HSE06+D3(BJ) run on SeOF2 [P1], at 1 GPa finished: calculated band gap = 5.73 eV
HSE06 hybrid DFT run on sodium scandium oxide NaScO2 [R-3m], at 12 gigapascals finished: calculated band gap = 0.00 eV
HSEsol run on intermetallic TiMo2 [Fd-3m] finished: calculated band gap = 0.00 eV
HSE06 hybrid DFT run on ZnMo4C2P [P-6m2] finished: calculated band gap = 0.00 eV
LAK run on Zr2CaTeO8 [Cmmm] finished: calculated band gap = 3.16 eV
HSE06 hybrid DFT run on LaNiPdAs2 [I-4m2], +0.5% biaxial strain in the (110) plane finished: calculated band gap = 0.00 eV
HSE06 hybrid DFT run on mercury zinc sulfide HgZn4S5 [I-4], -0.8% (001) biaxial strain finished: calculated band gap = 2.57 eV
WC run on potassium strontium antimonide KSrSb [F-43m] finished: calculated band gap = 1.21 eV
MS-B86bl run on YbOCl [R-3m], at 6 gigapascals (remark: 4f levels left out) finished: calculated band gap = 4.84 eV
HSE06 hybrid DFT run on Ga2Cu2Se3S [C2], at 2 gigapascals finished: calculated band gap = 1.66 eV; vs experiment: CuGaS0.5Se1.5 (alloy, I-42d) at ambient pressure: band gap 1.87 eV (experimental value quoted from Samanta)
r2SCAN meta-GGA run on Zr2N2Te [P63/mmc], +2% biaxial strain in the (0001) plane finished: calculated band gap = 0.00 eV
DFT (PBEsol) run on gold cadmium aluminum sulfide AuCd2AlS4 [I-42m] finished: calculated band gap = 0.69 eV
GW (G0W0 from r2SCAN) run on Si2CN4 [Aea2], [001]–[100] shear strain: +2.25% finished: calculated band gap = 6.85 eV
HSE06 hybrid DFT run on BiBa2SbO6 [R-3], at 2 gigapascals finished: calculated band gap = 2.90 eV
mBJ run on yttrium scandium indium nitride Y2ScInN4 [Cmmm], under uniaxial strain of -1% in the [010] direction finished: calculated band gap = 1.83 eV
r2SCAN meta-GGA run on TiTa2W3 [P4/mmm] finished: calculated band gap = 0.00 eV
HSE06 hybrid DFT run on Zn2HgSeTe2 [P2] (remark: doubtful) finished: calculated band gap = 0.36 eV
HSE06 hybrid DFT run on Al2ZnSiO6 [R3] finished: calculated band gap = 6.66 eV
DFT (PBEsol) run on CoSnCl2F4 [P-1] finished: calculated band gap = 0.26 eV
HSE06 hybrid DFT run on ZnMg2HgSeTe3 [Amm2] finished: calculated band gap = 1.32 eV
HSE06 hybrid DFT run on GaScCO [R-3m], lattice parameters set to ScAlCO values finished: calculated band gap = 1.44 eV
vdW-DF2 run on Cu2MnGeSe4 [I-42m] finished: calculated band gap = 0.00 eV; vs experiment: Cu2MnGeSe4 (Pmn21): band gap 1.48 eV
HSE06 hybrid DFT run on copper palladium arsenide CuPdAs [F-43m] finished: calculated band gap = 0.00 eV
DFT (PBEsol) run on SiGe [P6_3mc] finished: calculated band gap = 0.47 eV; vs experiment: Si0.5Ge0.5 (alloy, amorphous): optical gap 1.43 eV (film, hydrogenated a-Si,Ge:H, about 50 at.% Ge, magnetron sputtered, Tauc plot)